DFT results

MnVF₆ (#148) | DFT-r2SCAN | max. atomic moment 4.03 μB | FM stabilisation energy against the most favourable competing order 6 meV per magnetic atom
spinel NiFeAlO₄ (#74) | r²SCAN+U | max. atomic moment 4.02 μB | saturation magnetization 1.17 T | FM stabilisation energy against the most favourable competing order 2 meV per magnetic atom; vs experimental value: NiFeAlO4 (spinel, Fd-3m): saturation magnetisation = 0.09 T
AgBiCr₂O₆ (#146) | DFT-r2SCAN | max. atomic moment 1.98 μB | saturation magnetization 0.42 T | absolute spin polarisation at the Fermi level 100 % | FM stabilisation energy against the most favourable competing order 39 meV per magnetic atom
YCo₂Ga (#51) | DFT-r2SCAN | max. atomic moment 1.89 μB | saturation magnetization 0.00 T | absolute spin polarisation at the Fermi level 0.0 % | FM stabilisation energy against the most favourable competing order -1 meV per magnetic atom
UPd₂Ga (#62) | DFT-r2SCAN | max. atomic moment 2.46 μB | saturation magnetization 0.00 T | absolute spin polarisation at the Fermi level 0.0 % | FM stabilisation energy against the most favourable competing order -10 meV per magnetic atom
Na₄FeO₂F₃ (#166) | r²SCAN+U (remark: the magnetic order is undecided) | max. atomic moment 4.04 μB | saturation magnetization 0.51 T
TiCrCo2 (Fm-3m) | DFT-PBE | max. atomic moment 2.10 μB | saturation magnetization 0.95 T | absolute spin polarisation at the Fermi level 75 % | FM stabilisation energy against the most favourable competing order 69 meV per magnetic atom
La2CrReN6 (Fm-3m) | DFT-r2SCAN | max. atomic moment 0.62 μB | saturation magnetization 0.00 T | absolute spin polarisation at the Fermi level 0.0 % | FM stabilisation energy against the most favourable competing order -14 meV per magnetic atom
TaBe₄C₃ (#156) | DFT-r2SCAN (remark: the magnetic order is undecided) | max. atomic moment 0.16 μB | saturation magnetization 0.06 T | absolute spin polarisation at the Fermi level 14 %
FeAsO4 (C2221) | r²SCAN+U | max. atomic moment 3.84 μB | saturation magnetization 0.00 T | FM stabilisation energy against the most favourable competing order -16 meV per magnetic atom; vs experimental value: FeAsO4 (P21/c): ordered moment = 4.01 μB (for Fe, 4.2 K, time-of-flight neutron powder diffraction)
vanadium(III) oxyfluoride (VOF) (#14) | r²SCAN+rVV10 (remark: the magnetic order is undecided) | max. atomic moment 1.52 μB | saturation magnetization 0.72 T | absolute spin polarisation at the Fermi level 100 % | FM stabilisation energy against the most favourable competing order 4 meV per magnetic atom
Sc2Co17 (R-3m) | DFT-PBE | max. atomic moment 1.73 μB | saturation magnetization 1.29 T | absolute spin polarisation at the Fermi level 70 % | FM stabilisation energy against the most favourable competing order 213 meV per magnetic atom
Fe₃Co (#123) | DFT-PBE | max. atomic moment 2.64 μB | saturation magnetization 2.34 T | absolute spin polarisation at the Fermi level 17 % | FM stabilisation energy against the most favourable competing order 213 meV per magnetic atom; vs experimental value: Fe3Co (phase not stated): saturation magnetisation = 2.504 T (298 K)
NiV2S4 (Fd-3m) | DFT-PBEsol | max. atomic moment 0.37 μB | saturation magnetization 0.09 T | absolute spin polarisation at the Fermi level 27 % | FM stabilisation energy against the most favourable competing order 4 meV per magnetic atom
Mg2CoFe3O6 (C2/m) | r²SCAN+U | max. atomic moment 3.40 μB | saturation magnetization 0.00 T | FM stabilisation energy against the most favourable competing order -40 meV per magnetic atom
charge-disproportionated calcium ferrate(IV) | DFT-HSE06 | max. atomic moment 3.84 μB | saturation magnetization 0.00 T; vs experimental value: ordered moment = 3.5 μB (for Fe, the larger of two sites' moments, by neutron diffraction)